Computed values

According to HSE06, Ag₂Ga₂Al₇BS₁₆ (C2) has a theoretical band gap of 2.8 eV.
According to HSE06+D3, ZrSnTe4 (Cmc21) has a theoretical band gap of 0.4 eV.
At the r2SCAN level, Mg2Ge3O8 (R-3m) shows a theoretical band gap of 3.0 eV.
According to r2SCAN, NaZr2S4 (R-3m) has a theoretical band gap of 0.0 eV.
According to HSE06, AlSiCN (Pmc2₁) has a theoretical band gap of 2.9 eV.
Experiment gives SbAsS3 (amorphous) an optical gap of 1.93 eV (film, 298 K, indirect allowed Tauc fit, as-prepared, optical transmission). At the DD-RSH-CAM with spin-orbit coupling level, SbAsS3 (Pnma) shows a theoretical band gap of 1.9 eV.
According to r2SCAN, actinium niobium oxide (AcNbO₄) (Cmc2₁) has a theoretical band gap of 3.2 eV.
According to HSE06, KNH₂ (P2₁/m) has a theoretical band gap of 3.7 eV.
According to HSE06, Zr₈Ge₇MoO₃₂ (I-4) has a theoretical band gap of 2.9 eV.
According to HSE06, Cd₄MnTe₄Se (I-4) has a theoretical band gap of 1.9 eV.
At the r2SCAN level, calcium gallium silicide (Ca₂Ga₃Si) (Pmm2) shows a theoretical band gap of 0.0 eV.
According to HSE06, Ba4Sn3O10 (Cmce) has a theoretical band gap of 4.7 eV.
According to r2SCAN+rVV10, RbH₂I₃O₉ (P1) has a theoretical band gap of 3.9 eV.
According to r2SCAN, intermetallic Co₃Pd₇ (C2/m) has a theoretical band gap of 0.0 eV.
According to DD-r2SCANH with spin-orbit coupling, strontium lanthanum oxide (Sr₂La₂O₅) (Cmcm) has a theoretical band gap of 5.6 eV.
According to HSE06, calcium tin fluoride (CaSn₂F₆) (P-1) has a theoretical band gap of 4.3 eV.
According to HSE06+D3, Mo₂Te₃Se (P3m1) has a theoretical band gap of 0.8 eV.
At the r2SCAN level, BaTiTeO₆ (P312) shows a theoretical band gap of 3.0 eV.
At the HSE06 level, BaCa(CO3)2 (P321) shows a theoretical band gap of 6.1 eV.
Experiment gives BaSbO3 (breathing-distorted cubic perovskite, Fm-3m) a smallest direct gap of 2.54 eV (powder, 300 K, diffuse reflectance spectroscopy). According to HSE06, BaSbO₃ (R-3) has a theoretical band gap of 1.5 eV.
At the G0W0 with spin-orbit coupling level, Ag₂MgGeO₄ (I-4) shows a theoretical band gap of 2.3 eV.
In the lab, SrSb2O6 (P-31m) shows a band gap of 5.0 eV (powder, optical). According to G0W0 with spin-orbit coupling, PbSb2O6-type SrSb2O6 (P-31m) has a theoretical band gap of 5.7 eV.
At the HSE06 level, Cs2BaNb2O7 (C2/m) shows a theoretical band gap of 3.4 eV.
At the HSE06 level, thallium fluoride (Tl₃F₅) (Pnma) shows a theoretical band gap of 3.1 eV.
At the HSE06 level, NaAg7Ta4Nb4O24 (I4mm) shows a theoretical band gap of 2.8 eV.
According to HSE06, MgCd3Te4 (P-43m) has a theoretical band gap of 2.0 eV.
According to HSE06, two-layer pseudowollastonite (CaSiO₃) has a theoretical band gap of 6.5 eV.
Experiment gives SrSnO3 (Pnma) a band gap of 4.1 eV. According to r2SCAN+rVV10, orthorhombic SrSnO₃ (Pnma) has a theoretical band gap of 2.7 eV.
At the r2SCANh level, Ag₁₆Cu₈AsP₇S₃₂ (I-4) shows a theoretical band gap of 2.0 eV.
According to HSE06, potassium lithium aluminum phosphide (K₂LiAlP₂) (Ibam) has a theoretical band gap of 2.7 eV.
At the r2SCAN level, yttrium indium nitride (YInN₂) (Pmma) shows a theoretical band gap of 0.8 eV.
At the HSE06 level, Tm₂(CN₂)₃ (R-3c) (remark: 4f levels left out) shows a theoretical band gap of 5.4 eV.